First-principles data

We ran rVV10 on MgInAlTe4 (space group I-4) and found that its volume is 34.7 A^3/atom.
We ran MACE-MPA-0 (machine-learned potential) on SrCaHf2O6 (space group P4/mmm) and found that its volume is 14.0 A^3/atom.
When Hf5ZrSn2Ge (space group Amm2) (-2.4% uniaxial strain along [010]) is calculated with GGA-PBEsol, the volume is 20.6 A^3/atom.
We ran r²SCAN on LaPd5 (space group F-43m) and found that its volume is 18.0 A^3/atom. As measured, LaPd5 (P6/mmm) has a volume of 17.97 Å³/atom (diffraction).
When FeRu5Si4 (space group P4/mmm) is calculated with GGA-PBEsol (remark: not the ground state), the volume is 12.4 A^3/atom.
When UAg2Ge2 (space group I4/mmm) is calculated with GGA-PBEsol, the volume is 18.8 A^3/atom.
When PtCu5Al4 (space group P3m1) (-1.2% biaxial strain in the (0001) plane) is calculated with r²SCAN, the volume is 13.3 A^3/atom.
We ran MACE-MPA-0 (machine-learned potential) on La2Pt4InSi3 (space group P-4m2) (-1% biaxial strain in the (001) plane) and found that its volume is 19.6 A^3/atom.
We ran rev-vdW-DF2 on NbSn2S5Se (space group P3m1) (-2.25% uniaxial strain along [11-20]) and found that its volume is 21.8 A^3/atom.
We ran vdW-DF2 on HfPtGe (space group P-62m) and found that its volume is 18.7 A^3/atom.
When xenon (space group Im-3m) is calculated with PET-OMat-S+D3(BJ) (machine-learned potential), the volume is 63.7 A^3/atom.
When C2H12Ga2N2 (space group P21/c) is calculated with r2SCAN+D4+SOC, the volume is 9.4 A^3/atom.
When Ti2Nb2FeAl7 (space group Imm2) is calculated with r²SCAN, the volume is 15.3 A^3/atom.
When sodium lanthanum titanate (space group P4/mmm) (-2% biaxial strain in the (100) plane) is calculated with GGA-PBEsol, the volume is 11.2 A^3/atom.
When zinc bromide (space group I-42d) is calculated with PET-OMAD-S (machine-learned potential), the volume is 29.5 A^3/atom. Measurements on ZnBr2 (I41/acd) find a volume of 29.42 Å³/atom (diffraction).
We ran CHGNet 0.3.0 (machine-learned potential) on TiGa2 (space group Cmmm) (+1.2% uniaxial strain along [010]) and found that its volume is 15.9 A^3/atom.
When La3NbO7 (space group Pnma) (-1.2% biaxial strain in the (100) plane) is calculated with r²SCAN, the volume is 14.9 A^3/atom. Experiment gives unstrained La3NbO7 (Pnma) a volume of 14.94 Å³/atom (diffraction).
When Sb6TeSe3 (space group Pm) (+3.6% biaxial strain in the (100) plane) is calculated with CHGNet 0.3.0 (machine-learned potential), the volume is 31.5 A^3/atom.
We ran MACE-MPA-0 (machine-learned potential) on Co2Pd2Cu3 (space group Imm2) (+1% uniaxial strain along [100]) and found that its volume is 12.9 A^3/atom.
We ran r²SCAN on GaSeO (space group P1) and found that its volume is 16.8 A^3/atom.
When NbZrTi2O8 (space group P422) is calculated with GGA-PBEsol, the volume is 10.2 A^3/atom.
When In2Ga3As2Sb3 (space group R3m) (-0.8% biaxial strain in the (0001) plane) is calculated with PET-OMAD-S+D3(BJ) (machine-learned potential), the volume is 27.2 A^3/atom.
We ran GGA-PBEsol on chalcopyrite zinc germanium arsenide (space group I-42d) and found that its volume is 22.4 A^3/atom. In the lab, it shows a volume of 22.40 Å³/atom (diffraction).
When Na2TiWN4 (space group I-4) is calculated with MS-PBEl, the volume is 15.1 A^3/atom.
When Cr2TaWN4 (space group P3) is calculated with GGA-PBEsol, the volume is 11.0 A^3/atom.
We ran r²SCAN on AuCuO (space group P21/m) (+1% biaxial strain in the (100) plane) and found that its volume is 15.1 A^3/atom.
When Ta4W5 (space group I4/mmm) is calculated with HISS, the volume is 16.6 A^3/atom.
When La2Ni2Au (space group Cmmm) (-2.4% biaxial strain in the (001) plane) is calculated with MACE-MPA-0 (machine-learned potential), the volume is 21.4 A^3/atom.
When NiPt3Si8 (space group Pm-3m) (+2.4% biaxial strain in the (110) plane) is calculated with GGA-PBEsol, the volume is 15.6 A^3/atom.
We ran GGA-PBEsol on Nb7Ge (space group I4/mmm) and found that its volume is 17.1 A^3/atom.
We ran GGA-PBEsol on Pb5SSe4 (space group C2/m) and found that its volume is 27.9 A^3/atom.
We ran HSE on Cs2InCl5 (space group P4/mmm) (-1% uniaxial strain along [100]) and found that its volume is 37.0 A^3/atom.